At the r²SCAN level, YAlN2 (I-42d, tetragonal) shows an average volume per atom of 12.7 Å^3/atom.
According to rMS-RPBEl, LuCoPO (P4/nmm) has a mean density of states in a window of roughly ±0.2 eV centred on E_F of 0.224 states/eV per atom, a spin polarisation near the Fermi level of 36.22 % and a largest local magnetic moment (spin contribution) of 0.504 μ_B.
According to HSE06, strontium metatantalate (C2/m, monoclinic) has an average volume per atom of 14.7 Å^3/atom. Experiment gives SrTa2O6 (Pnma) a volume of 13.12 Å³/atom (diffraction).
According to PBEsol, Sc3SeS2 (Cmcm, orthorhombic) has an average volume per atom of 18.2 Å^3/atom.